formula	symmetry	case	method	remark	result	measured
AlBiO₆Sc₂	R3	-	GGA-PBE	doubtful: it includes the strain energy of another functional's geometry	ΔEf -2.8 eV atom⁻¹	-
boron nitride (BN)	P6̄m2	-	r2SCAN+rVV10	-	volume per atom 9 Å^3/atom	BN (F-43m): volume = 5.91 Å³/atom (diffraction)
tetragonal tungsten disilicide	-	-	MACE-MPA-0 (machine-learned potential)	-	volume per atom 14 Å^3/atom	volume = 13.48 Å³/atom (diffraction)
SSeW	C2/m	two-dimensional crystal, thickness of 2 layers	DFT-LDA	-	conduction band minimum below the vacuum level 4.1 eV	-
CaCdPt₂Sr(0 1 0) surface	Imm2	8.8 Å slab	GGA-PBEsol	-	surface formation energy 1.0 J m⁻²	-
lanthanum silver oxysulfide (LaAgOS)	P4/nmm	-	HSE06+D3(BJ)-ATM	-	theoretical electronic band gap 2.4 eV	-
In6PAs5	C222	-	LAK	-	theoretical widest gap in the density of states around EF 0.984 eV; theoretical HOMO-LUMO gap 0.984 eV	-
CdHgS2	P3m1	-	HSE	-	theoretical smallest valence-to-conduction band gap at the same k-point 1.226 eV	-
trigonal dititanium carbide(112̄0) surface	R3̄m	6.1 Å slab	DFT-LDA	-	density of electronic states g(E) within roughly 0.2 eV on either side of the Fermi level 1.266 states/eV per atom	-
hafnium dioxide (HfO₂)	Pbca	(0 0 1) facet, 10.2 Å slab	PET-MAD-S 1.6 (machine-learned potential)	-	surface formation energy 1.9 J m⁻²	-
3C-silicon carbide(1 1 0) surface	-	d_slab = 6.2 Å, hydrogen termination	HSE06@PBE	-	theoretical smallest valence-to-conduction band gap at the same k-point 3.437 eV	bulk SiC (cubic, F-43m): smallest direct gap = 6.0 eV (300 K)
BeCdP₄Sn₂	I4̄	Sn-site Sb (site 1 of 2), substituted fraction x = 1/8	r²SCAN	-	a 5.663 angstrom; lattice parameter c 11.33 angstrom; avg. dopant–NN distance (4 neighbors) 2.561 angstrom; relative change in volume per atom 0.754 %	-
Si₄TaTi	Amm2	neutral Ta antisite on the Ti site, 30 atoms/cell	r2SCAN+D3(BJ)	-	density of electronic states g(E) within roughly 0.4 eV on either side of the Fermi level 0.384 states/eV per atom	-
bcc molybdenum(1 1 0) surface	-	6.6 Å slab	DFT-LDA	-	mean nearest-neighbor separation 2.629 angstrom; extent of the slab's atomic coordinates along the surface normal 4.239 angstrom; shortest interatomic distance 2.629 angstrom	-
sodium molybdate (Na₂MoO₄)	I4₁/amd	Mo-site Nb, substituted fraction x = 1/4	r²SCAN	-	substitutional energy 0.9 eV	-
HfN₄TiZr₂	Cmmm	N-site C (next to 2 Hf, 2 Ti and 2 Zr), doped with 25% carbon	GGA-PBEsol	-	density of electronic states g(E) within roughly 0.4 eV on either side of the Fermi level 0.323 states/eV per atom	-